Computed values

r2SCAN gives PdTe2 (palladium ditelluride) in #205 a compression modulus of 76 GPa. As measured, PdTe2 (trigonal layered CdI2-type, P-3m1) has a bulk modulus of 62.9 GPa (powder, 300 K, high-pressure XRD). r2SCAN predicts that β-zirconium monosilicide has a compression modulus of 150 GPa. r2SCAN predicts that Sc3VO in P4/mmm has a compression modulus of 97 GPa. r2SCAN+rVV10 gives In4MgTe4 in #12 a compression modulus of 24 GPa. r2SCAN gives TiMnOs2 in Fm-3m a compression modulus of 251 GPa. r2SCAN predicts that MnNi12Ge2Si10 in Pmmm has a compression modulus of 181 GPa. r2SCAN gives NaZr2Ta4Bi2 in I4/mmm a compression modulus of 76 GPa. r2SCAN+rVV10 predicts that LiRh4In5 in P4/m has a compression modulus of 128 GPa. r2SCAN gives FeCoNiGa in F-43m a compression modulus of 185 GPa. r2SCAN gives Li2ZnSnSe2S2 in Pc a compression modulus of 38 GPa. r2SCAN gives Al2TaSc in #123 a compression modulus of 117 GPa. r2SCAN predicts that CuLuO2 in #166 has a compression modulus of 136 GPa. r2SCAN+D4 predicts that NbTeCl in #12 has a compression modulus of 30 GPa. r2SCAN predicts that Pb3Ge2O10 in #12 has a compression modulus of 167 GPa. r2SCAN+rVV10 gives MoBi23Se30S6 in #8 a compression modulus of 33 GPa. r2SCAN gives W13Ta3Rb3S32 in #174 a compression modulus of 35 GPa. r2SCAN gives Sn4Rh2MnRb3O14 in #2 a compression modulus of 65 GPa. r2SCAN gives WZ aluminium arsenide a compression modulus of 76 GPa. In the lab, AlAs (F-43m) shows a bulk modulus of 77.2 GPa. r2SCAN+rVV10 gives AsSe2 in #5 a compression modulus of 19 GPa. r2SCAN+rVV10 predicts that SrZnOS (strontium zinc oxysulfide) in #186 has a compression modulus of 73 GPa. r2SCAN+rVV10 gives Ti8Na8S31 in #1 a compression modulus of 29 GPa. r2SCAN gives AlRh2Mg2 in #139 a compression modulus of 99 GPa. r2SCAN predicts that SnHgBa3Se2S2F4 in #20 has a compression modulus of 31 GPa. r2SCAN predicts that La4K5HO8 in #2 has a compression modulus of 59 GPa. r2SCAN predicts that Cu2MgO4 in I41/a has a compression modulus of 145 GPa. r2SCAN+rVV10 gives ThSc3Zr6Pt7Au3Pb7Sn3 in R3m a compression modulus of 124 GPa. r2SCAN predicts that HfMgGdRb3O6 in #5 has a compression modulus of 92 GPa. r2SCAN+rVV10 gives LiMgMnIn12Al2As16 in Fmm2 a compression modulus of 60 GPa. r2SCAN+rVV10 gives Sn3Zn2CdN6 in #157 a compression modulus of 174 GPa. r2SCAN gives AuMg2I5 in #12 a compression modulus of 9 GPa. PBEsol predicts that Zr2AlC MAX phase in P63/mmc has a compression modulus of 133 GPa. PBEsol gives Co5Zr3Si in #164 a compression modulus of 203 GPa.